According to r2SCAN, Sr2YBiO6 (space group R-3, #148) has a cell volume per atom of 14.9 Å³ per atom. At the r2SCAN+U level, FrMnF3 (space group Pm-3m) shows a cell volume per atom of 16.9 Å³ per atom. At the r2SCAN level, Ca3Rh3Zn8 (space group Immm) shows a cell volume per atom of 17.9 Å³ per atom. According to r2SCAN, Sr2Ir3Ge5 (space group Ibam, #72) has a cell volume per atom of 19.0 Å³ per atom. At the r2SCAN level, TiVInC (space group P6_3mc, #186) shows a cell volume per atom of 14.1 Å³ per atom. According to r2SCAN, Cr2Rh5 (space group C2/c) has a cell volume per atom of 13.6 Å³ per atom. At the r2SCAN+U level, Ca2Mn2O5 (space group Ima2, #46) shows a cell volume per atom of 12.2 Å³ per atom. Measurements on Sm2O3 (Ia-3) find a volume of 16.25 Å³/atom (diffraction). According to r2SCAN, bixbyite-type samaria has a cell volume per atom of 16.3 Å³ per atom. According to r2SCAN, Sr5Al (space group P4/mmm, #123) has a cell volume per atom of 47.1 Å³ per atom. At the r2SCAN level, NiAlGe (space group F-43m) shows a cell volume per atom of 14.6 Å³ per atom. At the r2SCAN level, Ce4CNCl2 (space group P2/m) shows a cell volume per atom of 21.2 Å³ per atom. According to r2SCAN, PbOsO3 (space group Fd-3m, #227) has a cell volume per atom of 13.8 Å³ per atom.